Sr2AgAl (Fm-3m) | revTPSS | volume 30 Å³/atom
Zr2BiSb (R3m), -0.75% uniaxial strain along [0001] | DFT-LDA | density of states within about 0.2 eV of the Fermi level 0.322 states/eV per atom | mean Fermi velocity 2.986 10⁵ m/s
AcInSe2 (R-3m) | DFT (PBEsol) | bulk modulus 37 GPa
Zr8LiPdAg2 (I4/mmm) | DFT (r2SCAN) | density of states within about 0.4 eV of the Fermi level 0.673 states/eV per atom
AuCuAl (P3m1) | hybrid DFT (HSE06) | volume 15 Å³/atom
La3Al (I4/mmm) | PET-OMAD-S (machine-learned potential) | volume 29 Å³/atom
HfSi5C6 (R3) | DD-r²SCANH | calculated band gap 2.4 eV
MgZn3S4 (P3m1) | BLYP | calculated band gap 2.0 eV [observed: Zn0.75Mg0.25S (alloy, P63mc): band gap 3.95 eV (film, 300 K, optical transmission)]